Computed values

Task: estimate the PET-OMat-S+D3(BJ) (machine-learned potential) result for GeSi2N4 (Pm).
Answer: average volume per atom 11 A^3/atom

Task: estimate the r2SCAN result for NaMnZn2F7 (Imma).
Answer: max. atomic spin moment ms 4.650 μB

Task: estimate the PBE result for LaMg2B (P6_222).
Answer: theoretical density 3.767 g/cm^3, mean NN distance 2.550 Å, length of lattice vector a 6.071 Å, c-axis length 8.217 Å and average nearest-neighbor distance at the 2-coordinate Mg site 2.299 Å

Task: estimate the vdW-DF-cx result for Sn3PO4F3 (R3).
Answer: average volume per atom 16 A^3/atom
Experiment gives it a volume of 17.34 Å³/atom (diffraction).

Task: estimate the PBEsol result for Pb2ZrSnO6 (P4mm) (on the lattice of Pb2ZrTiO6) (remark: without LO-TO splitting).
Answer: highest optical phonon frequency at Γ 838 cm⁻¹

Task: estimate the PBE result for Au4PbSnP4 (Amm2) (-0.75% biaxial strain in the (001) plane).
Answer: maximum distance from Pb to its first-shell neighbors 3.334 Å and strain perpendicular to the (001) plane 0.411 %

Task: estimate the PET-OMat-S (machine-learned potential) result for Zr4Ti2NbMoSi8 (Cm) (-0.8% uniaxial strain along [010]).
Answer: average volume per atom 16 A^3/atom

Task: estimate the PET-MAD-S 1.6 (machine-learned potential) result for Cd2HgSe3 (P3m1).
Answer: shear modulus (VRH average) 14.29 GPa, Young's modulus (Voigt–Reuss–Hill average) 38.98 GPa, elastic modulus C11 71.62 GPa, elastic modulus C12 37.93 GPa, elastic modulus C13 33.57 GPa and elastic modulus C33 74.82 GPa